Crystal; Space group; Case; Functional; Atomic volume [Å³ per atom]; experiment
InP; -; at 3 gigapascals; PBEsol; 24.4; InP (F-43m) at ambient pressure: volume = 25.27 Å³/atom (diffraction)
B1 HfN; -; at 10 gigapascals; PBEsol; 11.0; HfN (Fm-3m) at ambient pressure: volume = 11.53 Å³/atom (diffraction)
rock-salt NaF; Fm-3m; at 3 GPa; PBEsol; 11.7; NaF (Fm-3m) at ambient pressure: volume = 12.44 Å³/atom (303 K, diffraction)
rock-salt PbSe; Fm-3m; -3% uniaxial strain along [001]; GFN1-xTB (tight binding); 25.2; unstrained PbSe (Fm-3m): volume = 28.71 Å³/atom (diffraction)